DFT results

HfZrN2 [C2/m], -1.5% uniaxial strain along [001] by DFT (PBE) -> volume 11.9 Å³/atom
monoclinic TaNb$_{3}$P$_{4}$ [C2, no. 5], uniaxial strain ε = +2.25% along [100] by WC -> energy relative to the unstrained cell 9.188 meV/atom, uniaxial stress, positive in tension 8.296 GPa
Pt4Ni4Ge3V5 [Pm] by DFT (PBEsol) -> density 11.75 g/cm³, mean distance to the nearest neighbour 2.481 Å, lattice constant a 4.674 Å, lattice constant b 4.270 Å, lattice constant c 10.56 Å, β of the conventional cell 94.53 °
MoReS$_{4}$, 2D slab, biaxially strained in plane by +0.8% by DFT (r2SCAN) -> calculated band gap 0.00 eV
orthorhombic Li$_{4}$CaB$_{2}$O$_{6}$ [Pnnm, no. 58], +3% biaxial strain parallel to (100) by DFT (PBE) -> energy relative to the unstrained cell 6.301 meV/atom, mean in-plane stress, positive in tension 3.546 GPa
CsCdBr3 [P63/mmc] by DFT (PBE) -> lowest optical phonon at the zone centre (negative if imaginary) 14.22 cm⁻¹, mean electronic relative permittivity 3.267, long-wavelength refractive index (mean over directions) 1.808, birefringence (extraordinary less ordinary index) 0.075; vs expt.: refractive index 1.76 (at 1000 nm, quoted in a review table)
Li2Ca [Fd-3m] by WC -> density of states within about 0.2 eV of the Fermi level 0.826 states/eV per atom
trigonal germanium carbide [P3m1, no. 156], -4.5% biaxial strain parallel to (0001) by r²SCAN+D3(BJ) -> lowest optical phonon at the zone centre (negative if imaginary) 59.37 cm⁻¹, mean electronic relative permittivity 7.218, long-wavelength refractive index (mean over directions) 2.687, birefringence (extraordinary less ordinary index) 0.167
MgLuIn3Tl3 [P-4m2], +0.5% biaxial strain in the (001) plane by DFT (PBEsol) -> density of states within about 0.2 eV of the Fermi level 0.526 states/eV per atom, energy relative to the unstrained cell 0.185 meV/atom, mean in-plane stress, positive in tension 0.126 GPa
hexagonal lithium bromide [P6$_{3}$/mmc, no. 194], -3% biaxial strain parallel to (10-10) by GW (G0W0@PBE) -> calculated smallest direct gap 7.149 eV; vs expt.: unstrained LiBr (Fm-3m): band gap 7.6 eV
trigonal ZrTa$_{2}$C$_{3}$ [P-3m1, no. 164] by DFT (r2SCAN) -> lowest optical phonon at the zone centre (negative if imaginary) 96.22 cm⁻¹
hexagonal NaZn$_{2}$ [P6/mmm, no. 191], at 16 GPa by PW91 -> calculated band gap 0.00 eV
orthorhombic ZrSnH$_{2}$ [Pmm2, no. 25] by PET-OMat-S (machine-learned potential) (remark: doubtful: it relaxed to a cell whose proportions differ from the given one's by over 8%) -> volume 14.9 Å³/atom
trigonal TaWMoC$_{3}$ [P3m1, no. 156] by DFT (r2SCAN) -> formation energy -0.14 eV/atom
Sb2ScAlO6 [C2/m] by DFT (PBEsol) -> volume 12.4 Å³/atom
orthorhombic W$_{3}$Cu$_{2}$Al$_{4}$ [C222, no. 21] by DFT (PBEsol) -> volume 14.4 Å³/atom